Simulation summary

Task: estimate the DFT (PBE) result for CrWO₄ in Cmmm (+1.5% strain along the [001] axis, no transverse cell relaxation).
Answer: mean distance to the closest neighbouring atom 1.966 Å, minimum first-shell coordination distance d_min of O 1.933 Å and longest O bond length in the first coordination shell 2.022 Å

In the lab, unstrained ZnSe (F-43m) shows a band gap of 2.67 eV (300 K, direct).
Q: What does HSE06@PBE give for ZnSe (+3% (111) biaxial strain)?
A: The calculated band gap is 1.75 eV.

Task: estimate the DFT (LDA) result for Sn₄Ag₃Au in Pmma.
Answer: average DOS within approximately ±0.4 eV of the Fermi level 0.363 states/eV per atom

Q: What does DFT (LDA) give for AlTi in P6̄m2?
A: The average DOS within approximately ±0.2 eV of the Fermi level is 1.206 states/eV per atom and the Fermi-surface average of vF is 3.017 10⁵ m/s.

Task: estimate the PET-OMAD-S (machine-learned potential) result for Ta2NbN3 in P-6m2.
Answer: G_VRH 196.0 GPa, VRH Young's modulus 485.4 GPa, C11 548.8 GPa, C12 178.7 GPa, C13 159.6 GPa and C33 699.9 GPa

Task: estimate the MACE-MPA-0 (machine-learned potential) result for Sn₃Co₇Ag₂ in P3m1 (remark: without LO-TO splitting).
Answer: ω_max(Γ) 219 cm-1

As measured, SiO2 (P3121) has a formation enthalpy of -910.9 kJ/mol (low quartz (α-quartz), 298 K).
Q: What does DFT (LDA) give for α-quartz SiO₂?
A: The formation energy is -3.04 eV atom⁻¹.

In the lab, TaYO4 (phase not stated) shows a density of 7.5 g/cm³ (Nb-activated phosphor).
Q: What does DFT (PBE) give for TaYO₄ in I4̄m2?
A: The a-axis length is 4.018 Å, the lattice constant c is 11.11 Å, the volumetric mass density is 6.181 g/cm³ and the mean distance to the closest neighbouring atom is 2.028 Å.

Q: What does DFT (PBEsol) give for an isolated sheet of SnSb₂Te₄ (strained -1% along both in-plane axes)?
A: The mean distance to the closest neighbouring atom is 3.023 Å, the thickness d from the bottommost to the topmost atom is 11.11 Å, the minimum first-shell coordination distance d_min of Sb is 2.965 Å and the longest Sb bond length in the first coordination shell is 3.144 Å.

Task: estimate the GW (G0W0@PBE) result for Mg₃SeTe₂ in P3m1 (-0.5% (0001) biaxial strain).
Answer: calculated band gap 3.08 eV

Q: What does optB86b-vdW give for Pd₂ThH₂ in P6/mmm?
A: The average DOS within approximately ±0.2 eV of the Fermi level is 0.428 states/eV per atom.

Task: estimate the PBE+D3(BJ) result for willemite-II Si₃N₄.
Answer: E − E(P63/m) 74.45 meV/atom

Experiment gives CdTe (zincblende, F-43m) at ambient pressure a band gap of 1.43 eV (298 K).
Q: What does PW91 give for zinc-blende CdTe in F-43m (at 3 GPa)?
A: The calculated band gap is 0.74 eV.

Task: estimate the hybrid DFT (HSE06) result for ordered Si₀.₅Sn₀.₅ in C2/c (-1% (001) biaxial strain).
Answer: calculated smallest valence-to-conduction band gap at the same k-point 1.124 eV

Task: estimate the DFT (LDA) result for Si₃CGe₂ in P3m1 (at 4 gigapascals).
Answer: average DOS within approximately ±0.2 eV of the Fermi level 0.153 states/eV per atom

Q: What does DFT (PBEsol) give for half-Heusler PtHfGe in F4̄3m?
A: The minimum optical phonon frequency ω_min at the Γ point (imaginary modes negative) is 173.2 cm-1 and the linear birefringence (e-ray index minus o-ray index) is 0.000.

Task: estimate the DFT (PBE) result for ordered Hf₀.₂₅Zr₀.₇₅O₂ in P4̄m2 (+1.6% (001) biaxial strain).
Answer: conduction-band effective mass 0.83 m0

Q: What does DFT (PBEsol) give for InScO₃ in R32?
A: The a-axis length is 5.399 Å, the lattice constant c is 14.45 Å, the volumetric mass density is 5.677 g/cm³ and the mean distance to the closest neighbouring atom is 2.092 Å.

Task: estimate the DFT (r2SCAN) result for Zr₂SrBaO₆ in Imm2 (at 20 gigapascals) (remark: doubtful).
Answer: calculated band gap 4.33 eV

Q: What does HSE06@PBE give for Y₃Si₆N₁₁ in P4bm (at 1.5 gigapascals)?
A: The calculated band gap is 4.43 eV.

In experiments on Ir (Fm-3m), the volume is 14.15 Å³/atom (diffraction).
Task: estimate the LAK result for Ir.
Answer: cell volume per atom 14.6 A^3/atom

Q: What does MACE-MPA-0 (machine-learned potential) give for Ta3AlC2 in P63/mmc (+3% uniaxial strain along [0001], other dimensions held)?
A: The energy relative to the unstrained structure is 13.00 meV/atom and the uniaxial stress (tension positive) is 10.19 GPa.

Q: What does hybrid DFT (HSE06) give for SnGe in P63mc (+1.6% uniaxial strain along [11-20], other dimensions held) (remark: doubtful: the step to a band edge, which was taken from another method's bands, may not hold here)?
A: The calculated band gap is 0.00 eV.

Task: estimate the rev-vdW-DF2 result for SnSiTe in P4/nmm (+1.6% biaxial strain in the (001) plane) (remark: doubtful).
Answer: energy relative to the unstrained structure 4.286 meV/atom

Task: estimate the PET-OMat-S (machine-learned potential) result for zinc-blende Si₀.₅Ge₀.₅.
Answer: cell volume per atom 21.9 A^3/atom

Task: estimate the PET-OMat-S (machine-learned potential) result for Pt₃Pd in Fm3̄m.
Answer: cell volume per atom 15.6 A^3/atom

Task: estimate the HSE06@PBE result for Mg₂LiNaF₆ in Amm2 (at 2.5 gigapascals).
Answer: calculated smallest valence-to-conduction band gap at the same k-point 9.652 eV

Q: What does DFT (PBE) give for AlNaTe₂ in I4/mcm (+4.5% strain along the [100] axis, no transverse cell relaxation)?
A: The conduction-band effective mass is 0.31 m0.

Q: What does PET-OMAD-S (machine-learned potential) give for Sn₂CGe in R3m (remark: without LO-TO splitting)?
A: The ω_max(Γ) is 519 cm-1.

Task: estimate the PBE+D2 result for ordered Sc₀.₇₅In₀.₂₅N in Pm3̄m (-2.4% (001) biaxial strain).
Answer: harmonic average of the effective mass of holes over crystal directions 0.528 m0

Task: estimate the DFT (PBEsol) result for wurtzite BeSe in P63mc (+3% biaxial strain in the (0001) plane, other dimensions held).
Answer: static dielectric constant 8.0

Task: estimate the rVV10 result for ScGeSbTe4 in R3m (+1% biaxial strain in the (0001) plane).
Answer: energy relative to the unstrained structure 1.281 meV/atom and mean biaxial stress (tension positive) 0.660 GPa